Compound; Symmetry; Theory; Result; measured
Sr4LiNaRb2I12; C2/m, No. 12; r2SCAN+rVV10, for its lowest face; "surface formation energy per unit area 0.08 J/m2; ionization potential of the surface 7.24 eV"; -
Sc8C5F3; P-4m2, No. 115; r2SCAN, for its lowest face; "surface formation energy per unit area 1.17 J/m2; work function 2.72 eV"; -
Hf6Ge7Se7; I4/mmm, No. 139; r2SCAN+rVV10, for its lowest face; "surface formation energy per unit area 0.37 J/m2; work function 4.53 eV"; -
Sr4Hf3SiB8O24; P-1, No. 2; r2SCAN+rVV10, for its lowest face; "surface formation energy per unit area 0.91 J/m2; ionization potential of the surface 6.13 eV"; -
CaF2-type CoSi2; -; r2SCAN, for its lowest face; "surface formation energy per unit area 1.67 J/m2; work function 5.24 eV"; work function = 4.77 eV (photoemission in ultrahigh vacuum)
HfSiSe; P4/nmm; r2SCAN+rVV10, for its lowest face; "surface formation energy per unit area 0.36 J/m2; work function 4.81 eV"; -
PbSi2O6; P-31m, No. 162; r2SCAN+rVV10, for its lowest face; "surface formation energy per unit area 1.56 J/m2; ionization potential of the surface 7.48 eV"; -
Zr2BaSi2O; Pmmn, No. 59; r2SCAN, for its lowest face; "surface formation energy per unit area 0.14 J/m2; work function 2.87 eV"; -